Computed values

According to r2SCAN+D3(BJ), TeP2O6F2 in P-3 (remark: without LO-TO splitting) has a maximum zone-center phonon frequency (no LO-TO splitting) of 1069 cm⁻¹.

At the PET-OMAD-S (machine-learned potential) level, Mg6SSe5 in C2/m shows a formation energy from the elements of -1.30 eV per atom.

At the HSE level, SrIrSn in P4/nmm shows a single-crystal elastic constant C33 of 65.08 GPa, a single-crystal elastic constant C44 of 26.20 GPa, a VRH Poisson's ratio of 0.233, a polycrystalline longitudinal elastic wave velocity v_l of 3.511 km/s, a transverse acoustic velocity v_T in polycrystalline form of 2.071 km/s and a θ_D from the mean sound velocity of 231.9 K.

According to rVV10, AsSeCl in P3m1 (under 2 GPa) has a lowest optical-branch frequency at the BZ center (negative for an imaginary mode) of 110.5 cm⁻¹.

According to MS-PBEl, Cu2CaSnSe3S in Cm (remark: doubtful: it includes the strain energy of another functional's geometry) has a formation energy from the elements of -0.62 eV per atom.

At the r²SCAN level, delafossite PdCoO2 in R-3m (remark: doubtful: two programs disagree under PBEsol) shows an ω_p ∥ c of 0.263 eV and a ρ_0λ along c of 4728 10⁻¹⁶ Ω m². When it is measured, the plasma energy is 0.285 eV (single crystal, along c, 295 K, polarized reflectance).

At the HISS+SOC level, SnZr3CGe3 in P3m1 shows a N(E) within ~0.2 eV of E_F of 0.371 states/eV per atom.

At the HSE03 level, TaVSn2 in I4mm shows a calculated band gap of 0.00 eV.